{"compound": "As1 Mn4 Na1 Te3", "space_group": "P4mm", "method": "DFT-HSE06", "calculated band gap [eV]": 1.91}
{"compound": "Bi1 Br1 Cd1 O2", "space_group": "Cmcm", "method": "r2SCANh", "calculated band gap [eV]": 2.96, "measured": "Bi1 Br1 Cd1 O2 (alloy, I4/mmm): band gap 2.76 eV (nanostructure, diffuse reflectance)"}
{"compound": "Ag1 Ba2 Sb1", "space_group": "Fm-3m", "method": "DFT-HSE06", "calculated band gap [eV]": 0.48}
{"compound": "Al3 B2 O20 P5", "space_group": "P2_1", "method": "DFT-HSE06", "calculated band gap [eV]": 7.82}
{"compound": "Be1 Cd3 S4", "space_group": "Cmcm", "method": "DFT-HSE06", "calculated band gap [eV]": 2.84}
{"compound": "As2 Cs3 V1", "space_group": "C2/c", "method": "DFT-HSE06", "calculated band gap [eV]": 0.00}
{"compound": "NaCl-type RbI", "method": "DFT-HSE06", "calculated band gap [eV]": 4.79, "measured": "band gap 6.15 eV (NaCl structure)"}
{"compound": "HfO2", "space_group": "P42/nmc", "method": "DFT-PBEsol", "calculated band gap [eV]": 4.57, "measured": "HfO2 (phase not stated): band gap 6.0 eV"}
{"compound": "CaNiF5", "space_group": "P-1", "method": "r2SCAN+U", "calculated band gap [eV]": 1.64}
{"compound": "DyAl3Ge3", "space_group": "R3", "method": "DFT-r2SCAN", "remark": "4f levels left out", "calculated band gap [eV]": 0.00}
{"compound": "Au1 Ba1 Ga1", "space_group": "P2_13", "method": "DFT-HSE06", "calculated band gap [eV]": 0.00}
{"compound": "ordered Rb0.5K0.5Te", "space_group": "P-6m2", "method": "DFT-HSE06", "calculated band gap [eV]": 1.08}
{"compound": "Ba1 I6 K2 Sn1", "space_group": "R3", "method": "DFT-r2SCAN", "calculated band gap [eV]": 3.47}
{"compound": "Bi1 Cu1 K2", "space_group": "Cmcm", "method": "HSEsol", "calculated band gap [eV]": 1.32}
{"compound": "Au1 F4 Na1", "space_group": "I4/mcm", "method": "DD-r2SCANH with spin-orbit coupling", "calculated band gap [eV]": 7.05}
{"compound": "PdS2Cl6", "space_group": "P-1", "method": "DFT-HSE06", "calculated band gap [eV]": 2.83}
{"compound": "BiAl2I7", "space_group": "P21/m", "method": "DFT-HSE06", "calculated band gap [eV]": 1.34}
{"compound": "Bi2 Mg1 Se4", "space_group": "R-3m", "method": "DFT-HSE06", "calculated band gap [eV]": 1.20}
{"compound": "Re2 Yb1", "space_group": "P6_3/mmc", "method": "DFT-r2SCAN", "calculated band gap [eV]": 0.00}
{"compound": "I6 Na2 Pt1", "space_group": "P-31m", "method": "r2SCAN+rVV10", "calculated band gap [eV]": 0.85}
{"compound": "H2Si2CO3", "space_group": "C2", "method": "DFT-HSE06", "calculated band gap [eV]": 7.31}
{"compound": "Al1 Lu1 Se3", "space_group": "Cmc2_1", "method": "DFT-HSE06", "calculated band gap [eV]": 2.73}
{"compound": "orthorhombic NaClO4", "space_group": "Cmcm", "method": "DD-r2SCANH", "calculated band gap [eV]": 11.20}
{"compound": "Be1 Te1", "space_group": "R3m", "method": "DFT-HSE06", "calculated band gap [eV]": 2.92, "measured": "Be1 Te1 (F-43m): band gap 2.8 eV (indirect)"}